Task: estimate the r²SCAN+U result for FeHPO$_4$·H$_2$O (P2$_1$).
Answer: maximum magnetic moment on an individual atom 3.45 Bohr magnetons, magnetic polarization J 0.00 T and E(lowest non-FM order) − E(FM) -7 meV per magnetic atom

Q: What does r2SCAN give for Zr2CuHg (Fm-3m)?
A: The maximum magnetic moment on an individual atom is 0.32 Bohr magnetons, the magnetic polarization J is 0.16 T, the magnitude of the spin polarisation of the Fermi-level density of states is 66 % and the E(lowest non-FM order) − E(FM) is 5 meV per magnetic atom.

Task: estimate the r²SCAN+rVV10 result for KMnP (P4/nmm).
Answer: maximum magnetic moment on an individual atom 3.89 Bohr magnetons, magnetic polarization J 0.00 T and E(lowest non-FM order) − E(FM) -472.4 meV per magnetic atom
Experiment gives KMnP (P4/nmm) an ordered moment of 3.96 μB (powder, for Mn, 12 K, neutron diffraction).

Task: estimate the r²SCAN+U result for Sr2NiO3Cl (P4/nmm) (remark: the magnetic order is undecided).
Answer: maximum magnetic moment on an individual atom 1.20 Bohr magnetons, magnetic polarization J 0.11 T, magnitude of the spin polarisation of the Fermi-level density of states 100 % and E(lowest non-FM order) − E(FM) 0.0 meV per magnetic atom

Q: What does r2SCAN give for Ba$_3$Cr$_2$O$_8$ (barium chromate(V)) (R$\bar{3}$m) (remark: the magnetic order is undecided)?
A: The maximum magnetic moment on an individual atom is 0.74 Bohr magnetons, the magnetic polarization J is 0.11 T and the E(lowest non-FM order) − E(FM) is 0.0 meV per magnetic atom.

Task: estimate the HSE06 result for CuO (cupric oxide) (I4/mmm).
Answer: maximum magnetic moment on an individual atom 0.71 Bohr magnetons, magnetic polarization J 0.00 T and E(lowest non-FM order) − E(FM) -135 meV per magnetic atom
Experiment gives CuO (C2/c) an ordered moment of 0.6 μB (for Cu, approximate).

Q: What does r²SCAN+U+rVV10 give for WCl3 (R-3)?
A: The maximum magnetic moment on an individual atom is 1.89 Bohr magnetons, the magnetic polarization J is 0.00 T and the E(lowest non-FM order) − E(FM) is -42 meV per magnetic atom.

Task: estimate the r²SCAN+U+rVV10 result for MnBrCl (Pmn2$_1$).
Answer: maximum magnetic moment on an individual atom 4.48 Bohr magnetons, magnetic polarization J 0.00 T and E(lowest non-FM order) − E(FM) -29 meV per magnetic atom

Q: What does r2SCAN give for Sr$_2$MnSbO$_6$ (I4/m)?
A: The maximum magnetic moment on an individual atom is 3.25 Bohr magnetons and the magnetic polarization J is 0.37 T.

Q: What does PBE give for Sr$_2$FeN$_2$ (I4/mmm)?
A: The maximum magnetic moment on an individual atom is 1.62 Bohr magnetons, the magnetic polarization J is 0.24 T, the magnitude of the spin polarisation of the Fermi-level density of states is 66 % and the E(lowest non-FM order) − E(FM) is 19 meV per magnetic atom.

Task: estimate the PBE result for ScFe6Co6 (C2/m).
Answer: maximum magnetic moment on an individual atom 2.79 Bohr magnetons, magnetic polarization J 1.89 T, magnitude of the spin polarisation of the Fermi-level density of states 44 % and E(lowest non-FM order) − E(FM) 139 meV per magnetic atom

Task: estimate the r2SCAN result for CaBeIrO$_5$ (C2/c).
Answer: maximum magnetic moment on an individual atom 0.96 Bohr magnetons, magnetic polarization J 0.00 T and E(lowest non-FM order) − E(FM) -119.1 meV per magnetic atom

Q: What does r2SCAN give for LiFe(CN$_2$)$_2$ (Pnnm)?
A: The maximum magnetic moment on an individual atom is 3.79 Bohr magnetons, the magnetic polarization J is 0.00 T and the E(lowest non-FM order) − E(FM) is -116 meV per magnetic atom.

Q: What does r²SCAN+U give for MgNiSiO4 (Imma)?
A: The maximum magnetic moment on an individual atom is 1.69 Bohr magnetons, the magnetic polarization J is 0.00 T and the E(lowest non-FM order) − E(FM) is -7 meV per magnetic atom.

Q: What does r²SCAN+rVV10 give for ZnAl4TcSe8 (zinc aluminum technetium selenide) (P-4)?
A: The maximum magnetic moment on an individual atom is 3.29 Bohr magnetons, the magnetic polarization J is 0.00 T and the E(lowest non-FM order) − E(FM) is -36 meV per magnetic atom.

Task: estimate the r²SCAN+rVV10 result for Nb$_3$C$_{14}$Te$_6$ (P3) (remark: the magnetic order is undecided).
Answer: maximum magnetic moment on an individual atom 0.34 Bohr magnetons, magnetic polarization J 0.04 T and magnitude of the spin polarisation of the Fermi-level density of states 18 %

Q: What does r²SCAN+rVV10 give for CsMn2SnAs3 (Pmm2)?
A: The maximum magnetic moment on an individual atom is 3.90 Bohr magnetons, the magnetic polarization J is 0.01 T, the magnitude of the spin polarisation of the Fermi-level density of states is 44 % and the E(lowest non-FM order) − E(FM) is -304 meV per magnetic atom.

Task: estimate the r2SCAN result for V$_3$CoB$_2$ (Amm2).
Answer: maximum magnetic moment on an individual atom 1.54 Bohr magnetons, magnetic polarization J 0.42 T, magnitude of the spin polarisation of the Fermi-level density of states 44 % and E(lowest non-FM order) − E(FM) 464 meV per magnetic atom

Task: estimate the PBE result for chromium aluminum carbide MAX phase.
Answer: maximum magnetic moment on an individual atom 0.58 Bohr magnetons, magnetic polarization J 0.00 T, magnitude of the spin polarisation of the Fermi-level density of states 0.0 % and E(lowest non-FM order) − E(FM) -6 meV per magnetic atom

Task: estimate the PBE result for Sr2FeO3Cl (P4/nmm).
Answer: maximum magnetic moment on an individual atom 3.35 Bohr magnetons, magnetic polarization J 0.00 T and E(lowest non-FM order) − E(FM) -245 meV per magnetic atom
Measurements on Sr2FeO3Cl (P4/nmm) find an ordered moment of 3.929 μB (for Fe, 4 K, neutron powder diffraction).

Task: estimate the r²SCAN+U result for MnO(OH)$_2$ (manganese(IV) oxyhydroxide) (Cc).
Answer: maximum magnetic moment on an individual atom 2.58 Bohr magnetons, magnetic polarization J 0.00 T and E(lowest non-FM order) − E(FM) -4 meV per magnetic atom

Task: estimate the r²SCAN+rVV10 result for Tl$_2$CuBeCl$_6$ (P2$_1$/m).
Answer: maximum magnetic moment on an individual atom 0.57 Bohr magnetons and E(lowest non-FM order) − E(FM) -1 meV per magnetic atom

Q: What does PBE give for MnRh$_2$Be (P4/mmm)?
A: The maximum magnetic moment on an individual atom is 3.10 Bohr magnetons, the magnetic polarization J is 0.00 T, the magnitude of the spin polarisation of the Fermi-level density of states is 0.0 % and the E(lowest non-FM order) − E(FM) is -213 meV per magnetic atom.

Q: What does r2SCAN give for Y3FeAl3Ge2 (P-62m)?
A: The maximum magnetic moment on an individual atom is 2.09 Bohr magnetons, the magnetic polarization J is 0.00 T, the magnitude of the spin polarisation of the Fermi-level density of states is 0.0 % and the E(lowest non-FM order) − E(FM) is -197 meV per magnetic atom.

Task: estimate the r²SCAN+rVV10 result for LiCoN (Pnma).
Answer: maximum magnetic moment on an individual atom 1.32 Bohr magnetons, magnetic polarization J 0.00 T and E(lowest non-FM order) − E(FM) -46 meV per magnetic atom

Task: estimate the r²SCAN+rVV10 result for Tl$_2$NiPdCl$_6$ (Fm$\bar{3}$m).
Answer: maximum magnetic moment on an individual atom 1.35 Bohr magnetons and magnetic polarization J 0.00 T

Q: What does r²SCAN+U give for Ag2CrF6 (C2) (remark: the magnetic order is undecided)?
A: The maximum magnetic moment on an individual atom is 2.29 Bohr magnetons, the magnetic polarization J is 0.18 T and the magnitude of the spin polarisation of the Fermi-level density of states is 100 %.

Q: What does r²SCAN+U give for FeRhF$_8$ (C2/m)?
A: The maximum magnetic moment on an individual atom is 4.07 Bohr magnetons, the magnetic polarization J is 0.00 T and the E(lowest non-FM order) − E(FM) is -45 meV per magnetic atom.

Q: What does r2SCAN give for VMnIrGa (Imm2)?
A: The maximum magnetic moment on an individual atom is 3.28 Bohr magnetons, the magnetic polarization J is 0.00 T, the magnitude of the spin polarisation of the Fermi-level density of states is 0.0 % and the E(lowest non-FM order) − E(FM) is -80 meV per magnetic atom.

Task: estimate the r²SCAN+U result for BaV$_8$O$_{20}$ (P2).
Answer: maximum magnetic moment on an individual atom 0.62 Bohr magnetons, magnetic polarization J 0.00 T and E(lowest non-FM order) − E(FM) -9 meV per magnetic atom

Q: What does r²SCAN+U+rVV10 give for NiCrBr$_4$ (Pc) (remark: the magnetic order is undecided)?
A: The maximum magnetic moment on an individual atom is 3.57 Bohr magnetons, the magnetic polarization J is 0.16 T and the E(lowest non-FM order) − E(FM) is -15 meV per magnetic atom.

Task: estimate the r2SCAN result for CeAuSn (F$\bar{4}$3m).
Answer: maximum magnetic moment on an individual atom 0.98 Bohr magnetons, magnetic polarization J 0.00 T and E(lowest non-FM order) − E(FM) -3 meV per magnetic atom